Simulation summary

## Sr$_{3}$Al$_{5}$P (space group Imm2, orthorhombic)
r2SCAN results
heat of formation: -0.42 eV per atom

## NaTi$_{2}$VN$_{4}$ (space group R$\bar{3}$m, rhombohedral)
PBEsol results
heat of formation: -1.33 eV per atom

## MgBO2F (space group Cmc21)
r2SCAN results
heat of formation: -2.99 eV per atom

## RbTiCdAs2 (space group Pnma)
r2SCAN results
heat of formation: -0.57 eV per atom

## LiNiVO$_{4}$ (space group C2/c, monoclinic)
r2SCAN+U results
heat of formation: -2.13 eV per atom

## Ti$_{2}$FeN (space group P4/nmm, tetragonal)
r2SCAN results
heat of formation: -1.08 eV per atom

## Os$_{2}$Si (space group Cmcm, orthorhombic)
r2SCAN results
heat of formation: -0.15 eV per atom

## MgPd$_{2}$ (space group Pnma, orthorhombic)
r2SCAN results
heat of formation: -0.59 eV per atom

## TiTaBi$_{2}$ (space group C2/m, monoclinic)
r2SCAN+rVV10 results
heat of formation: -0.09 eV per atom

## Ca4TiO5 (space group R-3m)
r2SCAN+U results
heat of formation: -3.12 eV per atom

## L12 Fe$_{3}$Al
revTPSS results
heat of formation: -0.18 eV per atom
experimental value: Fe3Al (Fm-3m): formation enthalpy -78 kJ/mol (assessed experimental data)

## spinel LiCr$_{2}$O$_{4}$
r2SCAN+U results
heat of formation: -2.25 eV per atom

## Cr3Mo3N5 (space group Cm)
r2SCAN results
heat of formation: -0.64 eV per atom

## Ba2OTe (space group P4/nmm)
r2SCAN+rVV10 results
heat of formation: -2.52 eV per atom

## Sr2MoO5 (space group Pna21)
r2SCAN results
heat of formation: -2.83 eV per atom

## VCo$_{4}$Be$_{20}$Al$_{5}$ (space group I$\bar{4}$, tetragonal)
r2SCAN results
heat of formation: -0.26 eV per atom